Calculated properties

With HSE06, we obtain for Tl2TeCl4Br2 [I4/mmm] (on the lattice of Cs2TeCl4Br2) a calculated minimum direct band gap of 3.366 eV.
Calculations on Rb2SbSeCl5 [I4mm] (+2.25% shear strain between [110] and [001]) with HSE06 yield a calculated minimum direct band gap of 1.182 eV, an energy difference ΔE with respect to the unstrained lattice of 0.319 meV atom⁻¹ and a shearing stress of 0.138 GPa.
With HSE06, we obtain for ferroelectric orthorhombic zirconia a calculated minimum direct band gap of 5.713 eV and a reciprocal of the direction-averaged inverse hole effective mass of 1.848 m0. As measured, ZrO2 (monoclinic, P21/c) has a smallest direct gap of 5.3 eV (electron energy loss spectroscopy).
Calculations on brookite TiO2 [Pbca] (+6.75% shear strain between [010] and [001]) with GFN1-xTB (tight binding) yield a calculated minimum direct band gap of 2.134 eV. When unstrained TiO2 (brookite, Pbca) is measured, the band gap is 3.0 eV.
Calculations on Mg3Hg4Se7 [R3m] with HSE06 yield a calculated minimum direct band gap of 0.514 eV and a reciprocal of the direction-averaged inverse hole effective mass of 0.173 m0.
With HSE06+D3(BJ), we obtain for C16H15 [P-1] (at 1 GPa) (remark: doubtful: the cell isn't fully relaxed) a calculated minimum direct band gap of 1.638 eV.
With r2SCAN, we obtain for Cs2Sr2STe2 [C2/m] a calculated minimum direct band gap of 3.041 eV.
Calculations on urea (CH4N2O) [P-421m] (at 2 GPa) with HISS yield a calculated minimum direct band gap of 7.631 eV and a reciprocal of the direction-averaged inverse hole effective mass of 4.288 m0. When CH4N2O (P-421m) at ambient pressure is measured, the optical gap is 6.18 eV (optical data).
Calculations on C9H5N [P-1] with rVV10 yield a calculated minimum direct band gap of 2.849 eV.
Calculations on Ac4SiGeI4 [P2/m] with B1WC yield a calculated minimum direct band gap of 0.961 eV.
Calculations on C6H5ClN2 [P-1] with HISS yield a calculated minimum direct band gap of 4.085 eV.
With HSE06, we obtain for Ba2MgS2Br2 [I4/mmm] a calculated minimum direct band gap of 3.850 eV.